Computed values

Compound	Space group	Case	expt.	Method	Average volume per atom [A^3/atom]
Cd2Hg3S3Se2	Imm2	(001) in-plane biaxial strain of +2.4%	-	HSE12s	27.4
TiPdNi2Ge2	P4mm	-	-	SevenNet-0 (machine-learned potential)	14.0
V2WRh	P4/mmm	-	-	r²SCAN	14.0
Nb3Co2Cu	P-3m1	+2% uniaxial strain along [11-20]	-	MACE-MPA-0 (machine-learned potential)	14.6
CaO3	Aea2	(001) in-plane biaxial strain of +0.5%	-	SevenNet-0 (machine-learned potential)	12.9
Ba3Lu4O9	R32	(0001) in-plane biaxial strain of +1%	unstrained Ba3Lu4O9 (R3): volume = 16.24 Å³/atom (diffraction)	PBEsol	16.1
Nb5V3Au4	P1	-	-	PBEsol	16.3
CaAuAl	P-62m	-	-	HSE06	21.6